Simulation summary

mBJ predicts that Ga₂BSbAs₂ (P3m1) has a harmonic mean of the directional hole effective masses of 0.198 m_0.

DFT-r2SCAN predicts that Cs₂MnF₆ (Fm3̄m) has a harmonic mean of the directional hole effective masses of 4.982 m_0 and a largest local magnetic moment (spin contribution) of 2.780 Bohr magnetons.

DFT-PBEsol gives CsKAgBiBr6 (F-43m) (+2.25% biaxial strain in the (110) plane, other dimensions held) a harmonic mean of the directional hole effective masses of 0.364 m_0, a strain energy E_s of 5.689 meV per atom and a mean in-plane stress (negative in compression) of 1.144 GPa.

WC gives wurtzite CdSe (P6₃mc) a harmonic mean of the directional hole effective masses of 0.160 m_0. Experiment gives it a hole mass of 0.6 m_e (density-of-states).

mBJ predicts that Ga2Al2SnO8 (C2/m) (+3% uniaxial strain along [001], other dimensions held) has a harmonic mean of the directional hole effective masses of 3.229 m_0.

DFT (LDA) predicts that GaBiO4 (P3121) (remark: doubtful) has a harmonic mean of the directional hole effective masses of 5.072 m_0.

DFT-PBEsol predicts that HfTiGe₂O₈ (Pm) (+1.6% uniaxial strain parallel to [010]) (remark: doubtful) has a harmonic mean of the directional hole effective masses of 3.528 m_0.

DFT-PBE gives La₄N₂S₃ (Pnnm) a harmonic mean of the directional hole effective masses of 1.283 m_0.

rev-vdW-DF2 gives Ge₂SSe (Pmn2₁) (ε_biax = +1.6% in the (010) plane) (remark: doubtful) a harmonic mean of the directional hole effective masses of 0.397 m_0.

mBJ gives ScCu₂InO₄ (P2/m) (ε_biax = -0.5% in the (001) plane) (remark: doubtful) a harmonic mean of the directional hole effective masses of 4.667 m_0.

DFT (LDA) gives Mo₃WSe₈ (Pmm2) a harmonic mean of the directional hole effective masses of 0.899 m_0.

revPBE predicts that AlVC₂ (R3m) (remark: doubtful) has a harmonic mean of the directional hole effective masses of 1.324 m_0.

DFT-PBE predicts that InAl₂GaPAs₃ (Pm) (ε_biax = +0.5% in the (001) plane) has a harmonic mean of the directional hole effective masses of 0.146 m_0, a strain energy E_s of 0.503 meV per atom and a mean in-plane stress (negative in compression) of 0.662 GPa.

DFT-r2SCAN gives NaLi₂CuHfSe₄ (P4̄2m) (remark: doubtful) a harmonic mean of the directional hole effective masses of 1.944 m_0.

DFT-r2SCAN gives Ag₂BiO₃ (Pc) a harmonic mean of the directional hole effective masses of 1.211 m_0.

DFT (LDA) predicts that TiSiC₂ (P6₃mc) has a harmonic mean of the directional hole effective masses of 0.691 m_0.

DFT-PBEsol gives a sheet of In₂AlGaSe₂Te₂ a harmonic mean of the directional hole effective masses of 0.227 m_0.

DFT (LDA) predicts that InGaSe2 (P-6m2) (on the lattice of InGaS2) has a harmonic mean of the directional hole effective masses of 0.272 m_0.

DFT-r2SCAN gives Pb5SSe4 (Immm) (+2.4% uniaxial strain along [001]) a harmonic mean of the directional hole effective masses of 0.144 m_0, a strain energy E_s of 2.996 meV per atom and an axial stress under uniaxial loading (tensile positive) of 1.404 GPa.

DFT (LDA) predicts that Ge₄SSe₃ (Pm) (remark: doubtful) has a harmonic mean of the directional hole effective masses of 0.544 m_0.

DFT-PBE gives Na2H2OSe (Pm) (at 4 GPa) a harmonic mean of the directional hole effective masses of 0.783 m_0.

DFT-PBE predicts that Pb₂TiSnO₆ (Pmm2) has a harmonic mean of the directional hole effective masses of 0.621 m_0.

GFN1-xTB (tight binding) gives WMo₃S₄Se₄ (P3m1) (biaxially strained by +2% in the (0001) plane, cell otherwise fixed) (remark: doubtful: it relaxed to a cell whose proportions differ from the given one's by over 8%) a harmonic mean of the directional hole effective masses of 1.224 m_0, a strain energy E_s of 8.221 meV per atom and a mean in-plane stress (negative in compression) of 3.422 GPa.

DFT-r2SCAN predicts that MgGaAlSe₄ (I4̄) (at 2 GPa) has a harmonic mean of the directional hole effective masses of 0.747 m_0.

DFT-PBE gives SiWO₅ (Pm) (biaxially strained by +1.5% in the (001) plane, cell otherwise fixed) (remark: doubtful) a harmonic mean of the directional hole effective masses of 3.748 m_0.

DFT-PBEsol predicts that Na₂TaNbO₆ (Fm3̄m) (uniaxial [110] strain of +2%, laterally clamped) (remark: doubtful) has a harmonic mean of the directional hole effective masses of 1.627 m_0.

DFT-PBE predicts that Sr₃HfZr₂O₉ (P4/mmm) (remark: doubtful) has a harmonic mean of the directional hole effective masses of 1.276 m_0.

DFT (LDA) predicts that Al₂BAs₃ (P3m1) (remark: doubtful: the gap is so narrow that the bands may be inverted) has a harmonic mean of the directional hole effective masses of 0.200 m_0.

DFT-PBEsol predicts that wurtzite CdS (P6₃mc) has a harmonic mean of the directional hole effective masses of 0.315 m_0, a G_Hill of 17.49 GPa, a Young's modulus (Voigt–Reuss–Hill average) of 47.98 GPa, a stiffness matrix element C11 of 86.94 GPa and a stiffness matrix element C12 of 53.30 GPa. Experiment gives CdS (P63mc) a hole mass of 0.8 m_e (300 K), a shear modulus of 15 GPa (hexagonal, polycrystal, 293 K), a Young's modulus of 42 GPa (hexagonal, polycrystal, 293 K), a C11 of 85.65 GPa (hexagonal, single crystal, constant electric field) and a C12 of 54 GPa.

DFT (LDA) predicts that zinc-blende ZnS (F-43m) (+2.4% biaxial strain in the (001) plane) has a harmonic mean of the directional hole effective masses of 0.342 m_0, a strain energy E_s of 6.452 meV per atom and a mean in-plane stress (negative in compression) of 2.260 GPa. When unstrained ZnS (zincblende, F-43m) is measured, the hole mass is 0.59 m_e (300 K).

DFT (LDA) gives PbZnSe₂ (P3m1) a harmonic mean of the directional hole effective masses of 0.428 m_0.

DFT-PBEsol predicts that TaNbO₅ (Pm) (ε_biax = +2% in the (001) plane) (remark: doubtful) has a harmonic mean of the directional hole effective masses of 2.213 m_0.